Simulation summary

Rb2TeBrCl3I2 [Cm] by r2SCAN → density 3.681 g cm⁻³, avg. NN distance rNN 2.853 Å, a 10.75 Å, b-axis lattice constant 11.14 Å, unit-cell parameter c 7.696 Å, lattice angle β of the conventional cell 133.7 °
GaAlSr2Ba4O2 [I4/mmm] by r2SCAN → density 4.611 g cm⁻³, avg. NN distance rNN 2.861 Å, a 7.804 Å, unit-cell parameter c 10.09 Å, average distance from Al to its 12 nearest neighbors 3.793 Å, average distance from Ga to its 12 nearest neighbors 3.793 Å
Zn5MgBa3Sb6 [P31m] by r2SCAN → density 5.572 g cm⁻³, avg. NN distance rNN 2.885 Å, a 7.989 Å, unit-cell parameter c 8.055 Å, average distance from Zn to its 4 nearest neighbors 2.760 Å, average distance from Mg to its 4 nearest neighbors 2.832 Å
Al4Ni3Co3Ta2 [I4/mmm] by r2SCAN → density 9.271 g cm⁻³, avg. NN distance rNN 2.469 Å, a 3.960 Å, unit-cell parameter c 18.79 Å, average distance from Co to its 8 nearest neighbors 2.527 Å, average distance from Ni to its 8 nearest neighbors 2.530 Å
Zn2Mg3CdO6 [Cm] by r2SCAN → density 4.553 g cm⁻³, avg. NN distance rNN 1.982 Å, a 12.00 Å, b-axis lattice constant 3.309 Å, unit-cell parameter c 7.790 Å, lattice angle β of the conventional cell 103.8 °
AuRb3KBr2Cl [Pm] by r2SCAN → density 3.655 g cm⁻³, avg. NN distance rNN 3.338 Å, a 8.301 Å, b-axis lattice constant 4.787 Å, unit-cell parameter c 8.330 Å, lattice angle β of the conventional cell 109.3 °
chalcopyrite GaLiSe2 by HSE06 → density 4.173 g cm⁻³, avg. NN distance rNN 2.448 Å, a 5.860 Å, unit-cell parameter c 10.88 Å, average distance from Se to its 4 nearest neighbors 2.479 Å [experimental value: a = 5.861, c = 10.728 Å (powder X-ray diffraction); GaLiSe2 (Pna21): density 4.24 g/cm³ (single crystal, calculated from X-ray cell)]
TiRb2Br4Cl2 [I4/mmm] by HSE06 → density 3.464 g cm⁻³, avg. NN distance rNN 2.716 Å, a 7.517 Å, unit-cell parameter c 10.34 Å, average nearest-neighbor distance for bromine atoms 2.518 Å, average nearest-neighbor distance for chlorine atoms 2.317 Å